Compound	Symmetry	Case	Method	Remark	Result	experimental value
Nb5WSn2	P-4m2	-	r2SCAN	-	DOS near EF (about ±0.2 eV) 0.980 states/eV per atom	-
monoclinic In2Ir	C2/m	(001)-plane biaxial strain: +4.5%, cell clamped out of plane	MACE-MPA-0 (machine-learned potential)	-	energy difference ΔE with respect to the unstrained lattice 43.55 meV per atom; mean in-plane stress (negative in compression) 6.395 GPa	-
tetragonal Fe2Sr2OS2Cl2	I4/mmm	uniaxially strained by -2% along [001]	r²SCAN+rVV10	-	net spin moment 0.89 μB per atom	-
Ti3Rh2CoAl3	P-62m	-	HSE06	-	volume per atom 14.5 Å^3/atom	-
hexagonal indium(III) oxide (In2O3)	P6_3/mmc	at 2 gigapascals	HSE06	-	calculated Eg 2.27 eV	In2O3 (cubic, Ia-3) at ambient pressure: band gap 2.8 eV (direct)
tetragonal AuNaS2	P4/mbm	-	PET-MAD-S 1.6+D3(BJ) (machine-learned potential)	-	lowest q = 0 optical phonon frequency ν_opt (minus sign if imaginary) -25.46 cm^-1	-
YRh2PtB	P4/mmm	-	PBEsol	-	C33 390.5 GPa; C44 59.34 GPa; Hill-averaged Poisson ratio 0.317; polycrystalline longitudinal sound velocity 5.280 km/s; vt (polycrystal) 2.736 km/s; θD from elastic constants 372.7 K	-
Mn3FeNi2Al6	Cmmm	-	PBEsol+DMFT	-	max. long-lived d moment (PM state) 2.233 μ_B; max. d-shell μ_inst 2.727 μ_B	-
rhombohedral In4CdP4Se	R3m	-	AM05	-	calculated Eg 0.44 eV	-
tetragonal LGSe (LiGaSe2)	P-4m2	-	vdW-DF-C09	-	heat of formation -0.90 eV/atom	-
Na2TiCl6	P-3m1	-	r2SCAN	doubtful	electron effective mass m* 2.28 m_0	-
trigonal NbSTe	P3m1	-	PBEsol+SOC	-	calculated Eg 0.00 eV	-
tetragonal ordered AlP0.75As0.25	P-4m2	(001) biaxial strain, ε = +2%	GFN1-xTB (tight binding)	without LO-TO splitting	maximum zone-center phonon frequency (no LO-TO splitting) 404 cm^-1	-
MnTiF6	Fm-3m	-	PBEsol	-	calculated Eg 1.11 eV	-
orthorhombic PbPtSeTe	Pmn2_1	-	rVV10	without LO-TO splitting	maximum zone-center phonon frequency (no LO-TO splitting) 201 cm^-1	-
orthorhombic AlAgNi2	Fmmm	-	EAM (force field)	doubtful: it relaxed to a cell whose proportions differ from the given one's by over 8%	volume per atom 14.4 Å^3/atom	-
rhombohedral Ga7N2P2As3	R3m	(0001) biaxial strain, ε = +1.5%	PBEsol	without LO-TO splitting	maximum zone-center phonon frequency (no LO-TO splitting) 574 cm^-1	-
monoclinic SnAu4Pd	C2/m	-	PBEsol	-	DOS near EF (about ±0.2 eV) 0.351 states/eV per atom	-
HfZrN2	I41/amd	-	r2SCAN	-	room-temperature resistivity 16.5 micro-ohm cm	-
monoclinic ordered Cs1.5Rb0.5CuP	Pm	(100) biaxial strain, ε = -1.2%	PBEsol	doubtful	low-frequency dielectric constant 13.7	-
tetragonal NiCo2RuSi8	P4/mmm	(001)-plane biaxial strain: +3%, cell clamped out of plane	PBEsol	-	DOS near EF (about ±0.4 eV) 0.412 states/eV per atom; energy difference ΔE with respect to the unstrained lattice 26.41 meV per atom; mean in-plane stress (negative in compression) 9.745 GPa	-
orthorhombic vanadium(III) oxide (V2O3)	Immm	-	PBEsol	-	heat of formation -2.34 eV/atom	V2O3 (R-3c): formation enthalpy -1219 kJ/mol, or -2.526 eV/atom (298 K, Kubaschewski thermochemical tables)
hexagonal ScYCS	P-6m2	-	HISS	-	lowest q = 0 optical phonon frequency ν_opt (minus sign if imaginary) 83.60 cm^-1	-
cubic RuScBa2O6	Fm-3m	-	HSE06	not the ground state	net spin moment 0.30 μB per atom	-
monoclinic NiRhRu2	P2/m	-	r2SCAN	-	average distance from the Ni site to its 12 nearest neighbors 2.635 Å	-
rhombohedral AlBNAs	R3m	-	LMBJ	-	electron effective mass m* 0.39 m_0	-
tetragonal Al2CoMn2Fe	I4/mmm	-	r²SCAN+rVV10	-	DOS near EF (about ±0.4 eV) 0.670 states/eV per atom; spin polarization near the Fermi level -43.42 %; largest local magnetic moment (spin contribution) 3.358 μ_B; formation energy referenced to the P4/mmm phases of FeCo3Al2 and FeMn3Al2 66.52 meV per atom	-
rhombohedral Al2BiScO6	R3	-	PBEsol	-	directionally averaged hole effective mass (harmonic mean) 1.534 m_0; GH 96.18 GPa; modulus of elasticity (Hill average) 242.5 GPa; largest normal-mode wavenumber at the simulation cell's Brillouin-zone center 716.1 cm^-1; formation energy referenced to the R3c phases of BiAlO3 and ScAlO3 38.46 meV per atom; Hill-averaged Poisson ratio 0.261	-
MnZnCl2	C2/m	-	HSE06	doubtful: it relaxed to a cell whose proportions differ from the given one's by over 8%	heat of formation -0.97 eV/atom	-
orthorhombic Ga3Al2AsBi4	Imm2	-	PBEsol	-	heat of formation 0.02 eV/atom	-
Ba2SrCl6	P-62m	+4.5% shear strain between [1-100] and [0001]	LDA	-	energy difference ΔE with respect to the unstrained lattice 3.902 meV per atom; stress in shear 1.079 GPa	-
triclinic BiP3O4F4	P1	-	r²SCAN+D3(BJ)	-	density 3.974 g/cm3; ⟨dNN⟩ 1.666 Å; cell length a 5.122 Å; b-axis length 6.120 Å; length of lattice vector c 6.872 Å; average distance from the Bi site to its 3 nearest neighbors 2.165 Å	-